When Ga1 In3 O6 (No. 146) is calculated with optB88-vdW, the calculated Eg is 1.2 eV. We ran PET-OMat-S (machine-learned potential) on S1 Se1 Zn2 (No. 156) (ordering with P3m1 symmetry, 38% of pairs unlike) and found that its formation energy per atom is -0.8 eV atom⁻¹. We ran rev-vdW-DF2 on Au2 In1 (No. 139) (remark: doubtful) and found that its average Fermi velocity is 10.98 10⁵ m/s. When Al1 Ga1 Ni8 Y2 (No. 65) (biaxially strained by +0.5% in the (010) plane) is calculated with optB88-vdW, the density of electronic states g(E) within roughly 0.4 eV on either side of the Fermi level is 0.641 states/eV per atom. We ran PBE+U on Pb3Fe2WO9 (P-3m1) and found that its calculated E_CBM − E_VBM over the mesh k-points only (may exceed the true Eg, taken as 0 if below 0.1 eV) is 2.49 eV. We ran HSE06@PBE on GeSi5N8 (Pm) and found that its calculated Eg is 5.4 eV. When Ge5 Si1 (No. 164) (biaxially strained by -2% in the (0001) plane) is calculated with r²SCAN, the frequency of the lowest Γ-point optical mode (negative values denote imaginary frequencies) is 41.84 cm⁻¹. We ran LDA on Cl1 Cu1 Fe1 P1 (No. 25) and found that its density of electronic states g(E) within roughly 0.4 eV on either side of the Fermi level is 0.458 states/eV per atom and its largest local spin magnetic moment μ_spin is 2.666 μ_B. We ran rVV10 on Al1 B1 N1 Sb1 (No. 187) (remark: doubtful: it relaxed to a cell whose proportions differ from the given one's by over 8%) and found that its modulus of rigidity (Hill average) is 35.67 GPa, its Hill Young's modulus EH is 89.45 GPa, its elastic stiffness coefficient c11 is 300.9 GPa, its elastic stiffness coefficient c12 is 121.2 GPa, its elastic stiffness coefficient c13 is 5.08 GPa and its elastic stiffness coefficient c33 is 23.99 GPa. We ran LDA on rutile MgF2 (relaxed from the rutile structure) and found that its cell length a is 4.549 angstrom, its unit-cell parameter c is 3.011 angstrom, its ρ is 3.321 g/cm3, its ⟨dNN⟩ is 1.949 angstrom and its shortest Mg nearest-neighbor distance is 1.949 angstrom. Experimentally, it has a = 4.64, c = 3.06 Å (rutile) and a density of 3.177 g/cm³ (sellaite, X-ray). We ran GGA-PBE on Co1 Cu3 Ti2 W2 (No. 107) and found that its density of electronic states g(E) within roughly 0.2 eV on either side of the Fermi level is 0.860 states/eV per atom. We ran GGA-PBEsol on Co2 Cr1 O6 Pd3 (No. 12) (biaxially strained by +0.75% in the (001) plane) and found that its density of electronic states g(E) within roughly 0.4 eV on either side of the Fermi level is 0.366 states/eV per atom, its spin polarization around the Fermi energy is 16.43 %, its largest local spin magnetic moment μ_spin is 2.176 μ_B, its energy relative to the unstrained structure is 1.220 meV/atom and its average of the two in-plane principal stresses (tension taken as positive) is 2.457 GPa. We ran GGA-PBEsol on a 2D slab of Bi1 In1 Sb4 Te9 (strained +0.8% along both in-plane axes) and found that its harmonic mean of the directional hole effective masses is 0.396 m_0, its energy relative to the unstrained structure is 0.883 meV/atom and its mean in-plane 2D stress (positive = tensile) is 0.573 N/m. We ran PET-OMAD-S (machine-learned potential) on beta-LiPb (Pm-3m) and found that its bulk modulus K is 34 GPa. We ran GGA-PBEsol on Mo4 N4 Ta3 W1 (No. 99) (biaxially strained by -0.75% in the (001) plane) and found that its cell length a is 3.035 angstrom, its unit-cell parameter c is 15.59 angstrom, its ρ is 13.49 g/cm3, its ⟨dNN⟩ is 2.159 angstrom, its distance from tungsten to the closest atom in its first coordination shell is 2.169 angstrom and its longest W bond length in the first coordination shell is 2.214 angstrom. We ran GGA-PBEsol on rock salt NaF (No. 225) (remark: without LO-TO splitting) and found that its ω_max(Γ) is 243 cm⁻¹. Experiment gives NaF (Fm-3m) a highest zone-centre phonon of 250.5 cm⁻¹.